Computed values

hybrid DFT (HSE06) predicts that FeTlS2 (C2/m) (remark: not the ground state; doubtful: it relaxed to a cell whose proportions differ from the given one's by over 8%) has a mean atomic volume of 24.3 Å^3/atom. In experiments on FeTlS2 (C2/m), the volume is 23.69 Å³/atom (diffraction).

DFT (PBEsol) gives Al2BPAs2 (P3m1) a directional harmonic mean hole mass ⟨1/mh*⟩⁻¹ of 0.236 m_0, a Hill-averaged shear modulus GH of 45.99 GPa, a Hill Young's modulus EH of 117.0 GPa, a C11 of 138.5 GPa and a C12 of 51.14 GPa.

vdW-DF2 gives GaInAl2AsSb3 (Amm2) (remark: without LO-TO splitting) a maximum zone-center phonon frequency (no LO-TO splitting) of 286 1/cm.

PET-OMat-S (machine-learned potential) predicts that CsPN2 (Fd-3m) (remark: without LO-TO splitting) has a maximum zone-center phonon frequency (no LO-TO splitting) of 1098 1/cm.